Formula, Symmetry, System, Functional, Remark, Result, measured
iron mononitride, "P6_3/mmc, hexagonal", -, DFT (PBE), -, length of lattice vector a 2.734 Å; lattice parameter c 4.995 Å; calculated density 7.175 g/cm³; average distance from each atom to its closest neighbor 2.013 Å, "a = 2.757, c = 4.428 Å (diffraction)"
Ga2Al2GeO8, Cm, -1% uniaxial strain along [001], DFT (PBEsol), -, calculated Eg 3.02 eV, -
HfWN2, "P-6m2, hexagonal", -1.2% biaxial strain in the (0001) plane, SevenNet-0 (machine-learned potential), -, volume per atom 10.2 Å³/atom, -
2H-indium monoarsenide, -, "+3% biaxial strain in the (0001) plane, other dimensions held", LDA (VWN), -, calculated Eg 0.00 eV, "InAs (wurtzite, P63mc): band gap 0.48 eV (nanostructure, 10 K, polarized photocurrent spectroscopy)"
silicon(IV) oxide, "C222_1, orthorhombic", -2% biaxial strain in the (001) plane, r2SCAN meta-GGA, doubtful, strain perpendicular to the (001) plane 0.072 %, -
Bi4Sb2S9, -, free-standing 2D crystal, DFT (PBEsol), -, electron affinity 5.29 eV, -
Cu3Au2Ag3Sn4, P2/m, -, DFT (PBE), -, formation enthalpy 0.03 eV per atom, -
Zn4Se3Te, "Cm, monoclinic", -, DFT (PBEsol), -, formation enthalpy -0.58 eV per atom, -